{"compound": "SrBeI4", "space_group": "Pnma", "method": "HSE06", "calculated E_gap [eV]": 4.28}
{"compound": "SrSe3", "space_group": "P-4", "method": "HSE06", "calculated E_gap [eV]": 1.97}
{"compound": "triclinic SrGeO3", "space_group": "P-1", "experimental value": "SrGeO3 (cubic perovskite, Pm-3m): band gap 2.8 eV", "method": "DD-RSH-CAM with spin-orbit coupling", "calculated E_gap [eV]": 7.44}
{"compound": "monoclinic Ba3Be4Si4B4O21", "space_group": "Pc", "method": "HSE06", "calculated E_gap [eV]": 7.85}
{"compound": "trigonal Se3S", "space_group": "P3121", "method": "HSEsol", "calculated E_gap [eV]": 2.06}
{"compound": "triclinic (BF3)(SeOF2)(CF4)2", "space_group": "P1", "method": "HSE06", "calculated E_gap [eV]": 6.66}
{"compound": "tetragonal ScTi4Ni4CuGe5", "space_group": "I-4", "method": "HSE06", "calculated E_gap [eV]": 0.67}
{"compound": "rhombohedral ZnGe2Se", "space_group": "R3m", "method": "DD-r²SCANH with spin-orbit coupling", "calculated E_gap [eV]": 1.00}
{"compound": "monazite-type NdAsO4", "method": "HSE06", "remark": "4f levels left out", "calculated E_gap [eV]": 6.27}
{"compound": "Ac2O3", "space_group": "Pnma", "method": "HSE06", "calculated E_gap [eV]": 3.93}
{"compound": "triclinic Cd2Sn5O9Te2", "space_group": "P1", "method": "HSE06", "calculated E_gap [eV]": 1.72}
{"compound": "rhombohedral Sr2ZrTi(BO3)4", "space_group": "R-3", "method": "DD-RSH-CAM with spin-orbit coupling", "calculated E_gap [eV]": 6.75}